Simulation summary

formula & space group & system & theory & remark & result & lab value \\
\hline
Ag2CdSnSe3S & #8 & - & r²SCAN+rVV10 & may be too low, without LO-TO splitting & largest phonon frequency in the Brillouin zone 329 cm^-1 & - \\
AgGa(SeO4)2 & #12 & n-type carriers & HSE06 with spin–orbit coupling & - & S (600 K, doping 1e+18 cm⁻³) -473 uV/K; S (600 K, doping 1e+19 cm⁻³) -278 uV/K; S (600 K, doping 1e+20 cm⁻³) -110 uV/K & - \\
Y4CuO7 & #12 & - & DFT-r2SCAN & - & pressure dependence ∂νi/∂P of the highest-frequency vibration 7.1 cm-1/GPa; γi of the highest-frequency mode 1.55; minimum phonon Gruneisen parameter with a low-frequency cutoff of 50 cm-1 0.53; bulk modulus 133 GPa & - \\
413 MAX phase AlTi4N3 & - & - & DFT-r2SCAN & may be too low, without LO-TO splitting & largest phonon frequency in the Brillouin zone 633 cm^-1 & - \\
AgIn2AsTe2 & #119 & n-type carriers & r²SCAN with spin–orbit coupling & The undoped crystal's own electrons and holes change the coefficient by 10 μV/K or more up to 10¹⁸ per cm³ at 600 K and up to 10¹⁹ at 900 K, and the second set's often at heavier doping and lower temperature too. Those values hang on the gap, and on giving electrons and holes the same relaxation time. r2SCAN usually makes a gap too narrow. HSE06 gives these bands a gap of 0.34 eV & S (600 K, doping 1e+18 cm⁻³) -89 uV/K; S (600 K, doping 1e+19 cm⁻³) -84 uV/K & - \\
Cu2AlCrO4 & #164 & temperature: 300 K & r²SCAN+U & - & 50% quantile of the κL-weighted phonon frequency distribution 117 cm^-1; 90% quantile of the κL-weighted phonon frequency distribution 288 cm^-1 & - \\
GdCrTeO6 & #163 & temperature: 300 K & r²SCAN+U & - & 50% quantile of the κL-weighted phonon frequency distribution 72 cm^-1; 90% quantile of the κL-weighted phonon frequency distribution 252 cm^-1 & - \\
SrAlSiN3 & P21 & at 600 K & DFT-r2SCAN & - & phonon frequency below which 50% of the heat is carried for a grain size of 100 nm 108 cm^-1; phonon frequency below which 90% of the heat is carried for a grain size of 100 nm 512 cm^-1 & - \\
monoclinic Sr2SiO4 & - & - & DFT-r2SCAN & - & αa (300 K) 4.8 ppm/°C; b-axis CTE at 300 K 10.2 ppm/°C; linear thermal expansion coefficient along the c axis at 300 K 27.0 ppm/°C & - \\
Ba(AsF6)F & #2 & - & DFT-r2SCAN & - & rms vibrational amplitude of F in the a direction at 298 K 0.147 angstrom; root-mean-square displacement of fluorine atoms along b at 298 K 0.148 angstrom; F c-axis RMS displacement at 298 K 0.155 angstrom & - \\
LiScS2 & #166 & n-type carriers & r²SCAN with spin–orbit coupling & - & S (300 K, doping 1e+18 cm⁻³) -555 uV/K; S (300 K, doping 1e+19 cm⁻³) -358 uV/K; S (300 K, doping 1e+20 cm⁻³) -172 uV/K; S (300 K, doping 1e+21 cm⁻³) -50 uV/K & - \\
BaZrO3 & R-3c & - & DFT-r2SCAN & - & average volume per atom 15 Å3/atom & BaZrO3 (Pm-3m): volume 14.73 Å³/atom (diffraction) \\
ordered NiGe0.75Si0.25 & #11 & - & DFT-r2SCAN & - & rms vibrational amplitude of Ni in the a direction at 298 K 0.069 angstrom; root-mean-square displacement of nickel atoms along b at 298 K 0.080 angstrom; Ni c-axis RMS displacement at 298 K 0.071 angstrom; rms vibrational amplitude of Ge in the a direction at 298 K 0.071 angstrom; root-mean-square displacement of germanium atoms along b at 298 K 0.071 angstrom; Ge c-axis RMS displacement at 298 K 0.074 angstrom & - \\
MnGaTaO6 & #102 & - & r²SCAN+U & - & average on-site force constant of Mn 438 N/m; average on-site force constant of Ga 243 N/m; average on-site force constant of Ta 432 N/m; average on-site force constant of O 243 N/m & - \\
ordered MgSe0.5S0.5 & #166 & - & DFT-r2SCAN & - & Mg-projected mean phonon frequency 212 cm^-1; Se-projected mean phonon frequency 141 cm^-1; S-projected mean phonon frequency 216 cm^-1 & - \\
Zr6Ir7Al16 & #225 & - & DFT-r2SCAN & - & one-dimensional rms displacement of Zr atoms at 298 K 0.082 angstrom; one-dimensional rms displacement of Ir atoms at 298 K 0.064 angstrom; one-dimensional rms displacement of Al atoms at 298 K 0.072 angstrom & - \\